Simulation summary

| formula | space group | case | functional | remark | result | experiment |
|---|---|---|---|---|---|---|
| Pt2Si3 | P63/mmc | Fe substituting for Pt, 1 in 12 | DFT (PBE) | - | substitution energy 0.3 eV | - |
| Bi3SbSe3Te3 | - | Sn substituting for Bi (site 1 of 3) in a sheet, 1 in 6 | DFT (PBEsol) | doubtful: the moment doesn't fit the electron count, so bands are partly filled on this k-mesh | total magnetic moment per cell 0.751 μB; maximum local spin moment 0.095 μB | - |
| CoPd3 | Pm-3m | (111) surface, 6.7 Å film | EAM (force field) | - | surface energy γ 1.6 J m⁻² | - |
| Pd2Sb2Y (100) | P4/nmm | 8.9 Å slab | PET-MAD-S 1.6 (machine-learned potential) | - | surface energy γ 0.7 J m⁻² | - |
| MnNi2Ge2 | Cmcm | (001) surface, 4.8 Å film | r2SCAN meta-GGA | doubtful | WF 5.0 eV | - |
| MgO2Zn | P-4m2 | neutral Zn-site vacancy, 32-atom supercell, elemental reference states | r²SCAN+D4 | doubtful: it includes the strain energy of another functional's geometry | defect formation energy 6.8 eV | - |
| SrFe2As2 | I4/mmm | (101) surface, 3.8 Å film | r2SCAN meta-GGA | doubtful | electron affinity χ 4.2 eV | - |
| AgIn3Ni (11-20) | P3m1 | 9.3 Å slab | DFT-LDA | - | density of electronic states g(E) within roughly 0.2 eV on either side of the Fermi level 0.470 states/eV per atom | - |
| nitratine (sodium nitrate) | R-3c | Mg incorporated on the Na sublattice, 1/8 substitution | DFT (PBE) | doubtful: it includes the strain energy of another functional's geometry | substitution energy 0.2 eV | - |
| BaAg2As2 | I4/mmm | - | AM05 | - | density of electronic states g(E) within roughly 0.4 eV on either side of the Fermi level 0.337 states/eV per atom | - |
| Li2Zn (11-20) | R3m | 10.0 Å slab | PBE+D4 | - | surface energy γ 0.5 J m⁻² | - |
| N3Sc2Y | - | film with its surfaces parallel to the (110) planes, around 9 Å thick, {100} surface in the parent cubic setting, substitutional In on the outermost Y sites | DFT (PBEsol) | - | nearest-neighbor distance averaged over all atoms 2.215 Å; thickness between the outermost atoms 7.007 Å; nearest-neighbour distance from a substitution site to the rest of the slab 2.309 Å | - |
| Sn3Si2Ge5 | R3m | As substituting for Ge (site 2 of 5), 6.67% As | DFT (PBEsol) | - | density of electronic states g(E) within roughly 0.4 eV on either side of the Fermi level 0.138 states/eV per atom | - |
| Zn2SSe | R3m | neutral Zn vacancy (next to 1 S and 3 Se), 28-atom cell, from the pure elements | r2SCAN meta-GGA | - | defect formation energy 3.8 eV | - |
| Mg2GeO2Se2 | Cm | - | DFT-LDA | doubtful: the gap is so narrow that the bands may be inverted | hole effective mass mh* harmonically averaged over directions 1.075 m_0 | - |
| N2TiZr | P4/mmm | neutral Ti-site vacancy, 32-atom supercell | DFT-LDA | - | mean outward relaxation of the nearest neighbours around the defect 0.122 Å; maximum host-atom displacement 0.128 Å | - |
| WPt3 | I4/mmm | (100) surface, 3.9 Å film | PET-OMAD-S (machine-learned potential) | - | surface energy γ 2.4 J m⁻² | - |
| strontium sulfide (SrS) | - | film with its surfaces parallel to the (001) planes, ca. 9 Å thick, outermost strontium exchanged for calcium | DFT-LDA | - | valence band maximum below the vacuum level 5.3 eV | - |
| K2NiF4-type AgCs2F4 | I4/mmm | - | PET-MAD-S 1.6 (machine-learned potential) | - | volume per atom 21 A^3/atom | volume 21.27 Å³/atom (diffraction) |
| B1 gallium nitride (001) | - | 6.4 Å slab | WC | - | WF 4.8 eV | GaN (P63mc): work function 4.1 eV |
| AuNi (110) | P4/mmm | 6.3 Å slab | EAM (force field) | - | surface energy γ 1.3 J m⁻² | - |
| gallium phosphide (GaP) | - | film with its surfaces parallel to the (110) planes, ca. 10 Å thick, outermost phosphorus exchanged for antimony | DFT (PBEsol) | - | nearest-neighbor distance averaged over all atoms 2.371 Å; thickness between the outermost atoms 8.887 Å; nearest-neighbour distance from a substitution site to the rest of the slab 2.541 Å | - |
| Hf2S3Se5Sn2 | Pm | neutral S-site vacancy (site 2 of 3), 24-atom supercell, elemental reference states | PET-OMat-S+D3(BJ) (machine-learned potential) | - | defect formation energy 1.9 eV | - |
| SnGe3 | P3m1 | P substituting for Ge (next to 1 Ge and 3 Sn), 1 in 27 | DFT (PBEsol) | - | density of electronic states g(E) within roughly 0.4 eV on either side of the Fermi level 0.156 states/eV per atom | - |